{"formula": "monoclinic As2BiLu6Sb3", "sg": "C2/m, #12", "xc": "DFT-PBEsol", "density of states within about 0.4 eV of the Fermi level [states/eV per atom]": 0.165}
{"formula": "InAl4N2P3", "sg": "R3m", "case": "+1% biaxial strain in the (0001) plane", "xc": "SevenNet-0+D3(BJ) (machine-learned potential)", "energy relative to the unstrained cell [meV/atom]": 1.765, "mean in-plane stress, positive in tension [GPa]": 1.655}
{"formula": "C6H6Te6", "sg": "P21/c", "xc": "HSE06+D3(BJ)", "remark": "doubtful: it includes the strain energy of another functional's geometry", "energy of formation [eV/atom]": 0.3}
{"formula": "cubic AuS", "sg": "Fm-3m, #225", "xc": "LDA (VWN)", "remark": "doubtful: it includes the strain energy of another functional's geometry", "energy relative to the P21/c structure [meV/atom]": 136.1}
{"formula": "orthorhombic Ag2Ga2La3NiSn", "sg": "Imm2, #44", "xc": "DFT-PBEsol", "volume [Å³/atom]": 22}
{"formula": "orthorhombic C5SiSn2", "sg": "Pmm2, #25", "xc": "PET-OMat-S (machine-learned potential)", "remark": "without LO-TO splitting", "top optical phonon [cm-1]": 1181}
{"formula": "TiGeO4", "sg": "C2/m", "case": "C2/m order with 25% unlike pairs", "xc": "DFT-PBEsol", "median energy of the optical transitions [eV]": 6.722}
{"formula": "monoclinic GeO5TiZn", "sg": "C2/c, #15", "xc": "rigid-ion Morse (force field)", "volume [Å³/atom]": 12}
{"formula": "monoclinic Al2Ti2W", "sg": "C2/m, #12", "case": "pressure: 15 GPa", "xc": "PBEsol+DMFT", "largest lasting moment of a d shell in the paramagnet [μB]": 0.124, "largest instantaneous moment of a d shell [μB]": 1.636, "mass enhancement of the quasiparticles": 1.133}
{"formula": "K2NiF4-type Ba2O4Sn", "case": "ε_[110] = +2%, uniaxial", "xc": "HSE06+BSE", "reflectance at 589 nm [%]": 13.13, "refractive index at 589 nm": 2.137}
{"formula": "Zr4Al", "sg": "I4/mmm", "xc": "vdW-DF2", "calculated band gap [eV]": 0.0}
{"formula": "Sc5IrGa2", "sg": "I4/mmm", "case": "on the lattice of Ti5IrGa2", "xc": "DFT (r2SCAN)", "density of states within about 0.2 eV of the Fermi level [states/eV per atom]": 0.762, "shear modulus (Hill average) [GPa]": 40.40, "Young's modulus (Hill average) [GPa]": 113.2, "elastic constant C11 [GPa]": 325.1, "elastic constant C12 [GPa]": 97.90, "elastic constant C13 [GPa]": 179.6}
{"formula": "cubic CoMo4Rh", "sg": "F-43m, #216", "case": "constrained to the Cr4CoRh lattice", "xc": "DFT (LDA)", "calculated band gap [eV]": 0.0}
{"formula": "orthorhombic AlGa3Hf4", "sg": "Pmm2, #25", "xc": "PET-OMat-S (machine-learned potential)", "energy of formation [eV/atom]": -0.5}
{"formula": "tetragonal Co2Fe9Pd", "sg": "P4/mmm, #123", "xc": "DFT (r2SCAN)", "energy of formation [eV/atom]": -0.1}
{"formula": "orthorhombic La4NbO10Zr", "sg": "Amm2, #38", "xc": "DFT (LDA)", "remark": "doubtful: it includes the strain energy of another functional's geometry", "energy of formation [eV/atom]": -3.5}
{"formula": "orthorhombic CClN", "sg": "Imm2, #44", "xc": "r2SCAN+D4", "calculated smallest direct gap [eV]": 6.031}
{"formula": "CaIrO3-type GeMgO3", "case": "biaxially strained by +1% in the (001) plane", "xc": "hybrid DFT (HSE06)", "calculated smallest direct gap [eV]": 4.540, "experiment": "unstrained GeMgO3 (Pbca): optical gap 5.68 eV (polycrystal, 295 K, diffuse reflectance)"}
{"formula": "hexagonal Ga3O", "sg": "P6322, #182", "xc": "DFT (r2SCAN)", "density [g/cm³]": 6.060, "mean distance to the nearest neighbour [Å]": 2.265, "lattice constant a [Å]": 5.620, "lattice constant c [Å]": 4.511, "mean distance from the Ga site to its 2 nearest neighbours [Å]": 2.265}
{"formula": "α-tetrathiafulvalene (C6H4S4)", "sg": "P21/c, #14", "xc": "DD-r2SCANH", "calculated smallest direct gap [eV]": 3.080}
{"formula": "Y2AuPd3", "sg": "P4mm", "case": "+1% uniaxial strain along [100]", "xc": "DFT-PBEsol", "energy relative to the unstrained cell [meV/atom]": 0.352, "uniaxial stress, positive in tension [GPa]": 0.610}
{"formula": "orthorhombic CN3NbTi3", "sg": "Amm2, #38", "xc": "TM", "energy of formation [eV/atom]": -1.5}
{"formula": "C15 Co2Ta", "sg": "Fd-3m, #227", "xc": "EAM (force field)", "bulk modulus [GPa]": 191}
{"formula": "cubic FeGaRu2", "sg": "Fm-3m, #225", "case": "pressure: 6 GPa", "xc": "DFT (LDA)", "density of states within about 0.2 eV of the Fermi level [states/eV per atom]": 0.906, "mean Fermi velocity [10⁵ m/s]": 2.909, "spin polarisation near the Fermi level [%]": 28.25, "largest spin moment on one atom [μB]": 2.420}